| compound | space group | system | functional | volume per atom [Å³/atom] | experiment |
|---|---|---|---|---|---|
| HfZr2CrN4 | C2/m | - | DFT-PBEsol | 10.9 | - |
| marcasite-type RuTe2 | - | +1.2% [100] uniaxial strain | DFT-PBE | 23.8 | unstrained RuTe2 (Pnnm): volume 22.66 Å³/atom (diffraction) |
| OsSi | Pm-3m | - | PET-OMat-S (machine-learned potential) | 13.0 | OsSi (P213): volume 13.22 Å³/atom (diffraction) |
| GeSi2 | P-3m1 | - | PET-MAD-S 1.6 (machine-learned potential) | 21.0 | - |
| Pb7SeTe6 | C2/m | -0.8% biaxial strain in the (001) plane | DFT-PBEsol | 32.4 | - |
| Ga3PAs2 | Cmc2_1 | - | DFT-r2SCAN | 21.9 | - |
| Sn3PO4F3 | R3 | - | MACE-MPA-0 (machine-learned potential) | 18.7 | volume 17.34 Å³/atom (diffraction) |
| HfTi2SiO8 | Pmmm | - | SevenNet-l3i5 (machine-learned potential) | 10.7 | - |
| ScBN2 | P-62m | - | rev-vdW-DF2 | 10.7 | - |
| half-Heusler NbFeBi | F-43m | - | DFT-PBEsol | 18.1 | - |
| Sr2RuSnO6 | P4/mmm | - | DFT-PBE | 13.4 | - |
| HfZr2O6 | C2 | - | DFT-PBEsol | 24.8 | - |
| WMo3SeTe7 | Pm | +1.6% (001) biaxial strain | r2SCAN+D3(BJ) | 25.4 | - |
| GeSnS3Se | P3m1 | - | DFT (LDA) | 20.9 | - |
| Ti2CO2 | I-4m2 | - | DFT-PBEsol | 12.6 | - |
| ScZrTaV | Pmm2 | - | MACE-MPA-0 (machine-learned potential) | 19.0 | - |